DFT-PBE run on pyrite-type CdSe₂ (001) surface, film thickness 10.1 Å finished: theoretical bandgap = 0.62 eV
DFT-PBE run on matlockite-type SrFBr (100) surface, film thickness 6.3 Å finished: theoretical bandgap = 3.87 eV
HSE06@PBE run on InGaAl₂P₄ (indium gallium aluminum phosphide) (#156), (112̄0) surface plane, film thickness 9.8 Å finished: theoretical bandgap = 2.24 eV
DFT-PBE run on BaSrPt10 (P6/mmm) finished: theoretical bandgap = 0.00 eV
DFT-PBEsol run on NbTaCP (112̄0) surface (#187), film thickness 6.1 Å finished: theoretical bandgap = 0.00 eV
PBE+D3(BJ) run on germanium phosphide (GeP) (#12), 2D slab, 1 layer thick finished: theoretical bandgap = 1.65 eV; vs experiment: bulk GeP (C2/m): band gap = 0.9 eV
DFT-PBE run on zirconium orthosilicate (ZrSiO₄) (#216), (110) surface plane, film thickness 8.8 Å finished: theoretical bandgap = 0.92 eV; vs experiment: bulk ZrSiO4 (I41/amd): band gap = 7.1 eV (estimate from synchrotron-excited luminescence spectra)
r2SCAN+rVV10 run on lithium iodide (LiI), (001)-oriented film, thickness: approx. 15 Å finished: theoretical bandgap = 5.05 eV
DFT-PBE run on In₂AsSb (100) surface (#31), film thickness 9.1 Å finished: theoretical bandgap = 0.75 eV; vs experiment: InAs0.50Sb0.50 (alloy, zinc blende, F-43m): band gap = 0.11 eV (film, 5 K, magneto-infrared transmission)
B3LYP run on SrCaTi₂O₆ (strontium calcium titanium oxide) (#225) finished: theoretical bandgap = 3.70 eV
hybrid DFT (HSE06) run on Al₂NP (112̄0) surface (#156), film thickness 8.6 Å finished: theoretical bandgap = 1.98 eV
HSE06@PBE run on GaAl₄As₅ (gallium aluminum arsenide) (#44), (100) surface plane, film thickness 8.0 Å finished: theoretical bandgap = 1.78 eV
HSE06@PBE run on Si₃Ge₃N₈ (#5) finished: theoretical bandgap = 4.47 eV
PBE0@PBE run on BaLaGaO₄ (barium lanthanum gallium oxide) (#107) finished: theoretical bandgap = 5.59 eV
vdW-DF run on ReWS₂TeSe (#6) finished: theoretical bandgap = 0.00 eV
DFT-PBE run on 4H-silicon carbide (101̄0) surface, film thickness: 8.0 Å, termination: H finished: theoretical bandgap = 3.04 eV; vs experiment: bulk SiC (4H, P63mc): band gap = 3.2 eV (298 K)
PBE0@PBE run on SnGeO₄ (100) surface (#113), film thickness 9.3 Å finished: theoretical bandgap = 3.73 eV
PBE0@PBE run on BaMg₂P₂ (barium magnesium phosphide) (#164), (112̄0) surface plane, film thickness 11.0 Å finished: theoretical bandgap = 2.57 eV
hybrid DFT (HSE06) run on B1 zinc(II) oxide (110) surface, film thickness 9.1 Å finished: theoretical bandgap = 1.56 eV; vs experiment: bulk ZnO (phase not stated): band gap = 3.35 eV (bulk, listed as optical band gap)
DFT-PBE run on Si₃GeSn₂ (100) surface (#44), film thickness: 6.2 Å, termination: H finished: theoretical bandgap = 1.08 eV
DFT-PBE run on In₄AlGaAs₆ (indium aluminum gallium arsenide) (#8), (010) surface plane, film thickness 6.3 Å finished: theoretical bandgap = 0.56 eV
HSE03 run on MgZnO₂ (magnesium zinc oxide) (#65) finished: theoretical bandgap = 3.41 eV; vs experiment: Mg0.5Zn0.5O (alloy): band gap = 4.5 eV (film)
DFT-PBE run on NiPd, (110) film, about 8 Å thick ({100} on the underlying cubic axes) finished: theoretical bandgap = 0.00 eV
HSE06@PBE run on bismuth(III) selenide (Bi₂Se₃) (#62), (010) surface plane, film thickness 4.1 Å finished: theoretical bandgap = 1.73 eV; vs experiment: bulk Bi2Se3 (tetradymite, R-3m): band gap = 0.27 eV (298 K)
RPBE run on W₂MoSi₆ (tungsten molybdenum silicide) (#12), (100) surface plane, film thickness 7.8 Å finished: theoretical bandgap = 0.00 eV
PW91 run on lithium orthothiophosphate (Li₃PS₄) (#121), (100) surface plane, film thickness 13.9 Å finished: theoretical bandgap = 2.18 eV
hybrid DFT (HSE06) run on HfSnO4 (P2/c) finished: theoretical bandgap = 4.86 eV
hybrid DFT (HSE06) run on SnGeSi (001) surface (#12), film thickness: 10.6 Å, termination: H finished: theoretical bandgap = 1.55 eV
DFT (LDA) run on NbW₂ intermetallic (#164) finished: theoretical bandgap = 0.00 eV
r2SCAN+rVV10 run on WMoSe4 (Pmmn), sheet, 1 layer finished: theoretical bandgap = 1.62 eV; vs experiment: Mo0.5W0.5Se2 (monolayer, P63/mmc): optical gap = 1.65 eV (monolayer, 12 K, photoluminescence)
DFT (r2SCAN) run on pyrite-type palladium diselenide (001) surface, film thickness 15.8 Å finished: theoretical bandgap = 0.00 eV; vs experiment: bulk PdSe2 (Pbca): band gap = 0.4 eV (powder, resistivity)
optB88-vdW run on Bi₂Te₂Se (#10) finished: theoretical bandgap = 0.36 eV; vs experiment: Bi2Te2Se (R-3m): band gap = 0.3 eV (n-type)